B5N8Sb3 (space group #156); DFT-LDA; density of states within about 0.4 eV of the Fermi level 0.078 states/eV per atom
LiSbS2 (space group Pmmm), at 4 GPa; GGA-PBEsol; density of states within about 0.2 eV of the Fermi level 0.347 states/eV per atom; mean Fermi velocity 5.415 10⁵ m/s
FePd (space group #166), -3% biaxial strain in the (10-10) plane, other dimensions held; GGA-PBE; density of states within about 0.2 eV of the Fermi level 0.867 states/eV per atom; mean Fermi velocity 3.837 10⁵ m/s; spin polarisation near the Fermi level -69.97 %; largest spin moment on one atom 2.935 μB; energy relative to the unstrained cell 33.82 meV/atom; mean in-plane stress, positive in tension -14.02 GPa; vs experiment: unstrained FePd (CuAuI type, P4/mmm): ordered moment = 2.85 μB (for Fe)
GaN5O14 (space group I-4), +4.5% biaxial strain in the (001) plane; r²SCAN+D3(BJ); lattice constant a 9.601 Å; lattice constant c 5.553 Å; density 2.360 g/cm³; mean distance to the nearest neighbour 1.267 Å; shortest distance from Ga to its first shell of neighbours 1.877 Å; longest distance from Ga to its first shell of neighbours 1.877 Å; vs experiment: unstrained GaN5O14 (I-4): a = 9.277, c = 6.115 Å (single crystal, 298 K, single-crystal X-ray diffraction)
ordered K0.5Li0.5O4Br (space group #166), at 5 GPa; PBE0@PBE; calculated smallest direct gap 5.797 eV
wurtzite SeZn; GGA-PBE; volume 23.7 Å³ per atom; vs experiment: volume = 22.39 Å³/atom (diffraction)
Ge3Si2Sn (space group #44), -1% uniaxial strain along [001]; GGA-PBEsol (remark: without LO-TO splitting); highest zone-center phonon 402 cm⁻¹
W2TiVO8 (space group Pmmm), +1.5% biaxial strain in the (001) plane; SCAN (remark: doubtful); density of states within about 0.4 eV of the Fermi level 0.622 states/eV per atom